GW (G₀W₀@PBE) gives AlTaO$_{4}$ (aluminum tantalate) (P$\bar{4}$m2, tetragonal) a calculated smallest direct gap of 4.594 eV.
CHGNet 0.3.0 (machine-learned potential) gives CuO (cupric oxide) (P4$_{2}$/mmc, tetragonal) (P = 6 GPa) a volume of 10.6 Å³ per atom. As measured, CuO (C2/c) at ambient pressure has a volume of 10.13 Å³/atom (diffraction).
rev-vdW-DF2 predicts that SbBN$_{2}$ (Pmma, orthorhombic) has a density of states within about 0.2 eV of the Fermi level of 0.459 states/eV per atom.
PBEsol predicts that beta-germanium nitride ((0001) biaxial strain, ε = -1.2%) has a hole mass (harmonic mean over directions) of 1.758 m_e and a mean in-plane stress, positive in tension of -4.988 GPa.
r²SCAN gives Sr2MgWO6 (I4/m) (-3% biaxial strain in the (001) plane, other dimensions held) a static dielectric constant of 16.4.
PBEsol predicts that CrGaF$_{5}$ (Immm, orthorhombic) has a net magnetic moment of 0.57 μB per atom.
PET-MAD-S 1.6+D3(BJ) (machine-learned potential) predicts that Cd$_{4}$HgS$_{5}$ (Imm2, orthorhombic) has a volume of 25.1 Å³ per atom.
WC gives cubic tungsten trioxide (+1.6% biaxial strain parallel to (110), zero out-of-plane strain) (remark: without LO-TO splitting) a highest zone-center phonon frequency of 568 cm⁻¹.